Calculations on SrSiO$_{3}$ in Pm$\bar{3}$m, no. 221 (at 5 GPa) with DD-r2SCANH yield a calculated smallest direct gap of 7.309 eV.
Calculations on SrIn2S4 in I422 with RS-DDH yield a calculated smallest direct gap of 3.669 eV.
Calculations on Zn2BeHgS2Se2 in No. 3 (shear strain of +3% between the [001] and [010] directions) with GLLB-SC yield a calculated smallest direct gap of 2.074 eV.
Calculations on CaLi$_{2}$SiSTe$_{3}$ in Cm, no. 8 with mBEEF (remark: doubtful: it relaxed to a cell whose proportions differ from the given one's by over 8%) yield a calculated smallest direct gap of 1.854 eV.
Calculations on Se$_{2}$Br in C2/m, no. 12 (at the lattice parameters of Se$_{2}$Cl) with HSE06+D3(BJ) yield a calculated smallest direct gap of 1.732 eV.
With DFT-PBEsol, we obtain for FeSi-type RuSi in P213 (+0.75% biaxial strain in the (001) plane) a calculated smallest direct gap of 0.327 eV. Experimentally, unstrained RuSi (P213) has a band gap of 0.31 eV (activated resistivity).
Calculations on ordered CaS$_{0.5}$Se$_{0.5}$ in R$\bar{3}$m, no. 166 (under biaxial strain of +1.5% in the (0001) plane, other dimensions fixed) with hybrid DFT (HSE06) yield a calculated smallest direct gap of 4.076 eV.
With DFT (LDA), we obtain for MgCN$_{2}$ in P6$_{3}$/mmc, no. 194 a calculated smallest direct gap of 3.875 eV.
With r2SCANh, we obtain for HgSe (mercury selenide) in Pnma, no. 62 a calculated smallest direct gap of 0.907 eV. Experimentally, HgSe (F-43m) has a band gap of 0.0 eV (zero-gap material).
With hybrid DFT (HSE06), we obtain for orthorhombic BeSiN$_{2}$ (at 5 GPa) a calculated smallest direct gap of 6.668 eV.
Calculations on SrZrN$_{2}$ (strontium zirconium nitride) in P4/nmm, no. 129 with DFT (r2SCAN) yield a calculated smallest direct gap of 1.685 eV.
Calculations on ScGaAl$_{2}$N$_{4}$ (scandium gallium aluminum nitride) in R3m, no. 160 ((0001) biaxial strain, ε = +0.75%) with hybrid DFT (HSE06) yield a calculated smallest direct gap of 3.852 eV.
With hybrid DFT (HSE06), we obtain for PbZn3Se2Te2 in Amm2 (on the lattice of PbCd3Se2Te2) a calculated smallest direct gap of 1.819 eV.
With GW (G0W0 from HSE06), we obtain for ordered Sn$_{0.5}$Ge$_{0.5}$O$_{2}$ in Cmmm, no. 65 ((001) biaxial strain, ε = +1.5%) a calculated smallest direct gap of 3.469 eV.
Calculations on Cu$_{2}$ZnHfS$_{4}$ (copper zinc hafnium sulfide) in I$\bar{4}$2m, no. 121 ((001) biaxial strain, ε = +0.8%) with HSE12s+SOC yield a calculated smallest direct gap of 2.510 eV.
With hybrid DFT (HSE06), we obtain for MgCdHg$_{2}$Se$_{4}$ (magnesium cadmium mercury selenide) in I$\bar{4}$2m, no. 121 a calculated smallest direct gap of 1.086 eV.